Computed values

Calculations on rocksalt MgS ((001) in-plane biaxial strain of -2%) with LDA yield a lowest optical-branch frequency at the BZ center (negative for an imaginary mode) of 219.4 cm⁻¹, an orientationally averaged electronic relative permittivity εr,∞ of 5.512, a n_avg (long-wavelength limit, mean over directions) of 2.348 and a birefringence n∥ − n⊥ relative to the optic axis of 0.019. Experiment gives unstrained MgS (B1, Fm-3m) a refractive index of 2.271 (at 589 nm). Experiment gives unstrained MgS (rock-salt, Fm-3m) an electronic permittivity of 5.11. With revPBE, we obtain for h-NSc (#194) a V/N of 14 Å^3/atom. Measurements on NSc (Fm-3m) find a volume of 10.94 Å³/atom (diffraction). Calculations on C5Si4Sn (#156) with PBEsol yield an orientationally averaged effective hole mass (harmonic average) of 0.601 m₀, a VRH shear modulus G of 151.3 GPa, an E_Hill of 361.6 GPa, an elastic modulus C11 of 424.3 GPa and an elastic modulus C12 of 98.08 GPa. With PBE+D3(BJ), we obtain for AsIMg2 (#160) ((0001) in-plane biaxial strain of +3%) an E_strained − E_unstrained of 13.49 meV atom⁻¹ and a mean in-plane normal stress in the tension-positive convention of 2.221 GPa. Calculations on InN6Sc5 (#10) (+1% axial strain in the [010] direction) with PBEsol0 yield a calculated energy band gap of 2.2 eV. With PBEsol, we obtain for LuO4Ta (#115) a lattice parameter a of 3.538 angstrom, a lattice constant c of 5.297 angstrom, a mass density of 10.51 g cm⁻³, an average nearest-neighbor distance of 2.073 angstrom, a shortest Ta–X distance (X in the first shell) of 2.008 angstrom and a maximum distance from Ta to its first-shell neighbors of 2.008 angstrom. When LuO4Ta (phase not stated) is measured, the density is 9.75 g/cm³. Calculations on HfO6Sr2Ti (#225) ((001) in-plane biaxial strain of +1%) with PET-OMAD-S (machine-learned potential) yield a V/N of 13 Å^3/atom. With PBEsol, we obtain for Cu2NF (P-4m2) (at 5 GPa) a density of electronic states g(E) within roughly 0.2 eV on either side of the Fermi level of 0.308 states/eV per atom and a mean carrier speed at the Fermi energy of 3.622 10⁵ m/s.